Calculated properties

Task: estimate the PET-OMat-S+D3(BJ) (machine-learned potential) result for ZrSi$_{5}$N$_{8}$ (space group I$\bar{4}$).
Answer: single-crystal elastic constant C11 73.68 GPa, single-crystal elastic constant C12 454.0 GPa, single-crystal elastic constant C13 180.1 GPa, single-crystal elastic constant C33 246.7 GPa and single-crystal elastic constant C44 112.9 GPa

Q: What does PBE+D3(BJ) give for SnReS$_{2}$Se$_{2}$ (space group P3m1) (-2% uniaxial strain along [11-20])?
A: The a is 3.503 Å, the unit-cell parameter c is 11.95 Å, the ρ$_{calc}$ is 7.009 g cm⁻³, the mean NN distance is 2.519 Å, the min. Sn–1NN distance is 2.544 Å and the maximum distance from Sn to its first-shell neighbors is 2.733 Å.

Task: estimate the DFT-HSE06 result for ScInN$_{2}$ (space group P4/mmm).
Answer: calculated smallest direct gap 2.076 eV

Task: estimate the SevenNet-l3i5 (machine-learned potential) result for an atomically thin sheet of In$_{2}$ClBr (+3% biaxial strain in its plane).
Answer: strain energy 5.273 meV/atom and mean normal membrane stress (tension positive) 0.503 N/m

Q: What does DFT-PBEsol give for Ni$_{3}$O$_{4}$ spinel (+1% biaxial strain in the (001) plane)?
A: The ρ$_{calc}$ is 6.168 g cm⁻³, the mean NN distance is 1.893 Å, the min. O–1NN distance is 1.883 Å, the maximum distance from O to its first-shell neighbors is 1.932 Å and the out-of-plane strain ε$_{⊥}$ for the (001) orientation is -1.324 %.

Q: What does DFT-PBEsol give for AlN (space group F$\bar{4}$3m)?
A: The bulk modulus B$_{0}$ is 201 GPa.
Experiment gives AlN (P63mc) a bulk modulus of 201 GPa.

Q: What does PBE+U give for Eu7Co4InGa12 (space group P4/m)?
A: The maximum local spin moment is 6.760 μB.

Q: What does MEAM (force field) give for Mn$_{2}$CoNi (space group Pmmm)?
A: The bulk modulus B$_{0}$ is 173 GPa.

Task: estimate the RPBE result for cubic KAlO$_{2}$.
Answer: calculated energy band gap 3.26 eV

Q: What does DFT-PBE give for SnGe$_{2}$O$_{6}$ (space group C222)?
A: The E$_{form}$ is -1.46 eV atom⁻¹.

Task: estimate the PET-OMAD-S+D3(BJ) (machine-learned potential) result for GeO$_{2}$ (space group Ima2).
Answer: average volume per atom 18.5 Å^3/atom
When GeO2 (P42/mnm) is measured, the volume is 9.21 Å³/atom (diffraction).

Task: estimate the DFT-PBE result for TbFe2Al (space group P-3m1).
Answer: E$_{form}$ -0.20 eV atom⁻¹